{"formula": "BN", "sg": "Fmm2, no. 42", "observed": "BN (hexagonal (layered), P63/mmc): smallest direct gap = 6.42 eV (film, 300 K, photocurrent excitation spectroscopy)", "xc": "GW (G0W0 from r2SCAN)", "calculated least direct gap [eV]": 6.75, "quasiparticle weight at valence top": 0.80, "quasiparticle weight at conduction bottom": 0.84}